hexagonal SrIn2P2(0001)/rhombohedral RbYS2(0001) junction, lattice match 2
functional: r2SCAN+rVV10 with HSE06 band edges
band offset VBM(SrIn2P2) − VBM(RbYS2): 0.0365 eV
band offset CBM(SrIn2P2) − CBM(RbYS2): -2.18 eV

orthorhombic TiGe2(001)/fcc Cu(111), lattice match 2
functional: r2SCAN+rVV10
W_sep: 3.12 J/m²
shortest nearest-neighbor distance across the interface: 2.46 Å
work function of TiGe2 minus that of Cu: -1.06 eV

P63/mmc WSe2(0001) on Pnma TlAgTe(001)
functional: r2SCAN+rVV10 with HSE06 band edges
band offset VBM(WSe2) − VBM(TlAgTe): -0.510 eV
band offset CBM(WSe2) − CBM(TlAgTe): 0.0260 eV

B1 yttrium nitride
functional: r2SCAN
calculated lowest direct bandgap: 0.98 eV
measured: smallest direct gap = 1.45 eV (powder, optical absorption edge)